DFT results

Bi3InO (space group Pm-3m) / MACE-MPA-0 (machine-learned potential) / volume 26.2 Å³ per atom
V3Te (space group Pm-3m) / GGA-PBEsol / density of states within about 0.2 eV of the Fermi level 0.997 states/eV per atom / mean Fermi velocity 2.758 10⁵ m/s / shear modulus (Hill average) 40.82 GPa / Young's modulus (Hill average) 114.0 GPa / elastic constant C11 195.4 GPa / elastic constant C12 177.8 GPa
trigonal AlWCN (space group P3m1, trigonal) / PET-OMat-S (machine-learned potential) / shear modulus (Hill average) 58.86 GPa / Young's modulus (Hill average) 161.4 GPa / elastic constant C11 317.9 GPa / elastic constant C12 179.0 GPa / elastic constant C13 114.8 GPa / elastic constant C33 424.4 GPa
triclinic Cd2PbSiPAs3 (space group P1, triclinic) / r²SCAN / volume 26.1 Å³ per atom
rhombohedral SrIrCuZn (space group R3m, rhombohedral) / GGA-PBEsol / elastic constant C13 18.89 GPa / elastic constant C33 104.8 GPa / elastic constant C44 13.17 GPa / Poisson's ratio (Hill average) 0.316 / longitudinal speed of sound in a polycrystal 3.700 km/s / transverse speed of sound in a polycrystal 1.921 km/s
CeIrCoO6 (space group P312) / GGA-PBEsol / volume 11.7 Å³ per atom
rhombohedral HfSnS2 (space group R-3m, rhombohedral) / GGA-PBEsol (remark: without LO-TO splitting) / top optical phonon 349 cm⁻¹
trigonal AlB2N3 (space group P3m1, trigonal), under 4.5 GPa / r²SCAN0 / calculated smallest direct gap 6.891 eV
triclinic gallium(III) chloride (space group P-1, triclinic), under 3 GPa / LDA / calculated smallest direct gap 3.369 eV
monoclinic SrY2F8 (space group C2/m, monoclinic), uniaxial [001] strain of -1.5%, laterally clamped / r²SCAN / lowest optical phonon at the zone centre (negative if imaginary) 38.51 cm⁻¹ / mean electronic relative permittivity 2.424 / long-wavelength refractive index (mean over directions) 1.557
tetragonal ReAlGe (space group P4/nmm, tetragonal) / GGA-PBEsol / lowest optical phonon at the zone centre (negative if imaginary) 124.1 cm⁻¹ / mean lattice thermal conductivity at 300 K 16.59 W/(m K) / lattice thermal conductivity across the c axis at 300 K 18.70 W/(m K) / lattice thermal conductivity along the c axis at 300 K 12.36 W/(m K) / mean lattice thermal conductivity at 300 K with a single isotope of each element 17.20 W/(m K)
cubic aluminum nitride (space group F-43m, cubic), -3% biaxial strain parallel to (001) / GGA-PBEsol (remark: without LO-TO splitting) / top optical phonon 699 cm⁻¹ [expt.: AlN (F-43m): highest zone-centre phonon 646 cm⁻¹ (film, infrared spectroscopic ellipsometry)]